Simulation summary

Crystal	Space group	Case	Method	Remark	Result	experimental value
Ge3Si13	P1	-	HSEsol	-	computed largest energy gap near the Fermi level 0.927 eV; computed energy gap between occupied and unoccupied states 0.927 eV	-
geikielite (magnesium titanium trioxide)	-	Mn_Ti defect, 1-in-14 replacement	TM	-	computed largest energy gap near the Fermi level 2.662 eV; computed energy gap between occupied and unoccupied states 2.662 eV	undoped MgTiO3 (R-3): band gap 3.7 eV (298 K)
β-bismuth tetratitanate	-	-	DD-PBE0	-	computed largest energy gap near the Fermi level 3.501 eV; computed energy gap between occupied and unoccupied states 3.501 eV	Bi2Ti4O11 (monoclinic, C2/c): optical gap 3.24 eV (powder, UV-Vis diffuse reflectance)
BaScAuSe3 (barium scandium gold selenide)	P21/m	neutral v_Ba defect, periodic cell with 24 atoms	HSE	-	computed largest energy gap near the Fermi level 0.241 eV; computed energy gap between occupied and unoccupied states 0.000 eV	-
InAlN2 (indium aluminum nitride)	Pmn21	-	LDA	-	computed largest energy gap near the Fermi level 1.109 eV; computed energy gap between occupied and unoccupied states 1.109 eV	Al0.5In0.5N (alloy, wurtzite, P63mc): optical gap 2.56 eV (film, sputtered on sapphire, degenerate n-type 10^20-10^21 cm-3, Burstein-Moss shifted)
β-dialuminium titanium pentaoxide	Cmcm	-	MS-B86bl	-	computed largest energy gap near the Fermi level 3.421 eV; computed energy gap between occupied and unoccupied states 3.421 eV	-
Pb2CdSnS4 (lead cadmium tin sulfide)	Pmm2	neutral v_S defect (site 2 of 4), periodic cell with 32 atoms	revPBE0	-	computed largest energy gap near the Fermi level 0.892 eV; computed energy gap between occupied and unoccupied states 0.892 eV	-
Sn4Ge4SeTe7	P1	neutral v_Sn defect (site 1 of 4), periodic cell with 32 atoms	HSE	-	computed largest energy gap near the Fermi level 0.727 eV; computed energy gap between occupied and unoccupied states 0.000 eV	-
AcZn2VN4	I-42m	neutral V-on-Ac antisite, 32-atom cell	r2SCAN+rVV10	-	computed largest energy gap near the Fermi level 0.754 eV; computed energy gap between occupied and unoccupied states 0.754 eV	-
Ga2AlSb3	P63mc	-	r2SCAN0	-	computed largest energy gap near the Fermi level 1.757 eV; computed energy gap between occupied and unoccupied states 1.757 eV	-
chalcopyrite AgAlS2	I-42d	Ru substituting for Al, 1 in 10	BLYP	doubtful	computed largest energy gap near the Fermi level 0.353 eV	AgAlS2 (I-42d): band gap 3.19 eV (the energy of the direct band-edge exciton, at 300 K, by thermoreflectance spectroscopy, on a single crystal)
Sr2AgAuO4	C2/m	neutral O interstitial, 24-atom cell	HSE	-	computed largest energy gap near the Fermi level 1.165 eV; computed energy gap between occupied and unoccupied states 0.755 eV	-
MgCd3S3Te	Cm	neutral v_Cd defect (site 4 of 6), periodic cell with 32 atoms	sX-LDA	-	computed largest energy gap near the Fermi level 1.475 eV; computed energy gap between occupied and unoccupied states 1.475 eV	-
CsZn2BO3Cl2	R32	-	HISS	-	computed largest energy gap near the Fermi level 6.495 eV; computed energy gap between occupied and unoccupied states 6.495 eV	-
Zr2SSe3	-	free-standing 2D crystal	SOGGA	-	computed largest energy gap near the Fermi level 0.554 eV; computed energy gap between occupied and unoccupied states 0.554 eV	-
CsNa2P (cesium sodium phosphide)	Pmmn	neutral v_P defect, periodic cell with 32 atoms	GGA-PBEsol	-	computed largest energy gap near the Fermi level 0.469 eV; computed energy gap between occupied and unoccupied states 0.000 eV	-